PBEsol run on La2NbAsO8 (I-4m2), (100) plane strained biaxially by +2%, remaining dimensions unchanged (remark: without LO-TO splitting) finished: highest optical phonon frequency at Γ = 845 cm-1
HSE06 run on PbTi4O9 (C2) (remark: without LO-TO splitting) finished: highest optical phonon frequency at Γ = 881 cm-1
PET-MAD-S 1.6 (machine-learned potential) run on Ti2PtPdGa2 (P-6m2), P = 4 GPa (remark: without LO-TO splitting) finished: highest optical phonon frequency at Γ = 307 cm-1
PET-OMat-S (machine-learned potential) run on NaCaLuH6 (P-6) (remark: without LO-TO splitting) finished: highest optical phonon frequency at Γ = 1218 cm-1
PET-OMAD-S (machine-learned potential) run on Ag5Pd (P-62m) (remark: without LO-TO splitting) finished: highest optical phonon frequency at Γ = 179 cm-1
r2SCAN run on B2PSb (R3m) (remark: without LO-TO splitting) finished: highest optical phonon frequency at Γ = 763 cm-1
PBEsol run on beta-dimagnesium silicide, (110) plane strained biaxially by +3%, remaining dimensions unchanged (remark: without LO-TO splitting) finished: highest optical phonon frequency at Γ = 266 cm-1 [experiment: unstrained Mg2Si (Fm-3m): highest zone-centre phonon = 267 cm⁻¹ (at 300 K)]
r2SCAN run on AcSBr (P4/nmm), +1.2% strain applied along the [001] axis (remark: without LO-TO splitting) finished: highest optical phonon frequency at Γ = 251 cm-1